Calculated properties

## orthorhombic silicon(IV) sulfide, +1.2% (100) biaxial strain
LDA results
volume: 23 Å^3/atom
measured: unstrained SiS2 (Ibam): volume = 24.96 Å³/atom (diffraction)

## hexagonal Na3P (P63/mmc), +2% biaxial strain in the (0001) plane
PBEsol results
volume: 24 Å^3/atom
measured: unstrained Na3P (P63/mmc): volume = 23.32 Å³/atom (165 K, diffraction)

## caesium potassium antimonide (CsK₂Sb) (Fm3̄m, cubic)
PBEsol results
volume: 39 Å^3/atom

## rock-salt strontium monosulfide
PET-MAD-S 1.6 (machine-learned potential) results
volume: 28 Å^3/atom
measured: volume = 27.26 Å³/atom (diffraction)

## Ni-Pt-Al compound Ni₃PtAl₄ (Im3̄m, cubic)
PET-OMAD-S (machine-learned potential) results
volume: 13 Å^3/atom

## ZrSiO (P4/nmm)
PET-OMAD-S (machine-learned potential) results
volume: 13 Å^3/atom

## rutile-type silicon(IV) oxide
PET-MAD-S 1.6 (machine-learned potential) results
volume: 8 Å^3/atom
measured: volume = 7.77 Å³/atom (diffraction)

## Na1 Sb1 Te2 (R3̄m, rhombohedral)
rSCAN results
volume: 32 Å^3/atom

## parascandolaite (potassium trifluoromagnesate), under an applied pressure of 6 GPa
PBEsol+D3(BJ) results
volume: 12 Å^3/atom
measured: KMgF3 (Pm-3m) at ambient pressure: volume = 12.70 Å³/atom (diffraction)

## ThCr2Si2-type BaPd2As2 (I4/mmm)
PBEsol results
volume: 21 Å^3/atom

## Cu-Sn compound CuSn₃ (P4/mmm, tetragonal)
PBEsol results
volume: 22 Å^3/atom

## CsCl-type titanium monoaluminide
rev-vdW-DF2 results
volume: 16 Å^3/atom